DFT results

YRh2NiB (P4/mmm), -1% uniaxial strain along [100] / DFT-PBEsol / lowest q = 0 optical phonon frequency ν_opt (minus sign if imaginary) 94.05 cm^-1
Pt2AuZn3 (P4/mmm) / DFT-PBEsol / lowest q = 0 optical phonon frequency ν_opt (minus sign if imaginary) 47.47 cm^-1 / phonon contribution to the basal-plane electrical resistivity at room temperature 7.297 μΩ·cm / c-axis electron-phonon resistivity at room temperature 5.447 μΩ·cm / λ 0.309 / electron mean free path (EMFP) at room temperature 22.07 nm
orthorhombic WSnV2S8 (Pmm2, No. 25) / HISS / calculated VBM–CBM gap 0.00 eV
tetragonal InAuPd2 (P4/mmm, No. 123) / DFT-r2SCAN (remark: doubtful) / average electron speed at the Fermi level 5.652 10⁵ m/s
trigonal Ag2LaSrSb2 (P-3m1, No. 164) / DFT-r2SCAN / electrical resistivity at 300 K 87.7 μΩ·cm
orthorhombic SnPd2La2 (Immm, No. 71) / r2SCAN+rVV10+SOC / mean atomic volume 24.1 A^3/atom
wurtzite CdS (P63mc), +1.5% biaxial strain in the (11-20) plane / PBEsol+D3(BJ)+SOC / calculated minimum direct band gap 0.887 eV; vs measured: unstrained CdS (wurtzite, P63mc): band gap 2.42 eV (at Γ)
monoclinic ScSb2Se2S2Br (C2/m, No. 12) / rVV10 / mean atomic volume 25.8 A^3/atom
triclinic SnK2Se3 (P-1, No. 2), (001) biaxial strain, ε = -1.5% / DFT-r2SCAN / static ε_r 7.8
orthorhombic Sc2O3 (scandium oxide) (Pbcn, No. 60), in the In2O3 lattice / DD-r2SCANH / calculated minimum direct band gap 6.143 eV; vs measured: unstrained Sc2O3 (Ia-3): band gap 6.3 eV
orthorhombic Ga2In3AsSb4 (Imm2, No. 44) / DFT-PBEsol / θ_D from elastic constants 221.0 K
orthorhombic Rh3PdTi4La2 (Amm2, No. 38) / DFT-r2SCAN / average bond length from Pd to its 5 closest atoms 2.619 Å